Computed values

## B4N3Sb (space group #12)
rVV10 results
E_form: -0.7 eV atom⁻¹

## Ga4SeS3 (space group #156), (0001) in-plane biaxial strain of +0.8%
PBE+D3(BJ) results
effective mass of electrons: 0.17 m0

## GaAlPSb (space group #25), under biaxial strain of +2% in the (010) plane, other dimensions fixed
PET-OMat-S+D3(BJ) (machine-learned potential) results
remark: without LO-TO splitting
highest optical phonon frequency at Γ: 384 cm⁻¹

## δ-HfN
r2SCAN meta-GGA results
remark: doubtful
mean nearest-neighbor separation: 2.256 Å

## ScCu2InO4 (space group #164), (0001) in-plane biaxial strain of +3%
DFT-LDA results
volume per atom: 13 Å³/atom

## ZrCr3N4 (space group Cmmm), at 9 GPa
r2SCAN meta-GGA results
density of electronic states g(E) within roughly 0.2 eV on either side of the Fermi level: 0.177 states/eV per atom
DOS spin polarization near E_F: -17.93 %
maximum spin magnetic moment on a single atom: 2.791 μ_B

## ZrSeTe, two-dimensional (2D) nanosheet
DFT-LDA results
work function φ: 5.1 eV

## Sn2GeC5 (space group #156)
r2SCAN meta-GGA results
density of electronic states g(E) within roughly 0.4 eV on either side of the Fermi level: 0.139 states/eV per atom

## RuCo4Si10 (space group #12), uniaxially strained by +1.5% along [010]
DFT (PBE) results
unit-cell parameter a: 12.18 Å
unit cell dimension b: 3.867 Å
lattice constant c: 9.172 Å
mass per unit volume: 5.158 g cm⁻³
mean nearest-neighbor separation: 2.304 Å
minimum first-shell coordination distance d_min of Co: 2.271 Å

## FePtB2 (space group I-4m2)
DFT (PBEsol) results
net spin moment: 0.2 Bohr magnetons per atom

## LuZnFeO4 (space group #160)
r2SCAN meta-GGA results
net spin moment: 0.7 Bohr magnetons per atom

## ZrSnS2Se2 (space group #10), under biaxial strain of +3% in the (100) plane, other dimensions fixed
PBE+D3(BJ) results
remark: doubtful: the average over energy may be far from the value at the Fermi level itself, and can even change the other way
density of electronic states g(E) within roughly 0.2 eV on either side of the Fermi level: 0.215 states/eV per atom

## MgS (space group #186), (0001) in-plane biaxial strain of -2.4%
HSE06@PBE results
computed smallest direct gap: 4.704 eV

## MnCo3Ni (space group #160), at 6 GPa
AM05 results
density of electronic states g(E) within roughly 0.2 eV on either side of the Fermi level: 1.367 states/eV per atom
DOS spin polarization near E_F: -18.35 %
maximum spin magnetic moment on a single atom: 1.493 μ_B

## Ga3AlN4 (space group Cm)
DFT (PBE) results
minimum first-shell coordination distance d_min of Al: 1.910 Å
distance from Al to its farthest first-shell neighbor: 1.919 Å

## SnWS2Se2 (space group #10)
DFT-LDA results
E_form: -0.5 eV atom⁻¹

## KBiRu2O6 (space group Imm2), -3% uniaxial strain along [001]
r2SCAN meta-GGA results
net spin moment: 0.4 Bohr magnetons per atom

## Ga5N2As3 (space group Imm2)
LAK results
remark: doubtful: it includes the strain energy of another functional's geometry
E_form: -0.3 eV atom⁻¹

## LaTiO3 (space group #156)
r2SCAN meta-GGA results
density of electronic states g(E) within roughly 0.2 eV on either side of the Fermi level: 0.417 states/eV per atom
DOS spin polarization near E_F: 100 %
maximum spin magnetic moment on a single atom: 0.930 μ_B
lab value: LaTiO3 (orthorhombically distorted perovskite, Pnma): ordered moment = 0.46 μB (for Ti, neutron scattering)

## AgCuIn2S4 (space group #82)
r2SCAN meta-GGA results
remark: doubtful: it includes the strain energy of another functional's geometry
E_form: -0.6 eV atom⁻¹

## GeSi7C8 (space group #156)
PET-OMAD-S (machine-learned potential) results
E_form: -0.2 eV atom⁻¹

## tetragonal WSi2 (space group #139)
DFT (PBEsol) results
E_form: -0.4 eV atom⁻¹
lab value: formation enthalpy = -91.8 kJ/mol, or -0.317 eV/atom

## InAlN2 (space group #8)
DFT (PBEsol) results
remark: doubtful: it includes the strain energy of another functional's geometry
E_form: -0.7 eV atom⁻¹

## Na2LiF3 (space group #164), (0001) in-plane biaxial strain of -2%
RPBE results
computed energy gap: 6.6 eV